DFT-PBEsol predicts that SnSeS in #74 has a cell volume per atom of 24.8 Å^3/atom. PET-OMat-S (machine-learned potential) predicts that Fe₃Co₂Ni in #10 has a cell volume per atom of 11.4 Å^3/atom. PET-OMat-S (machine-learned potential) predicts that InGaAl₂Sb₄ in #6 has a cell volume per atom of 31.7 Å^3/atom. DFT-PBE gives Sr2MgB2O6 in C2/m a cell volume per atom of 11.7 Å^3/atom. Experimentally, it has a volume of 11.35 Å³/atom (113 K, diffraction).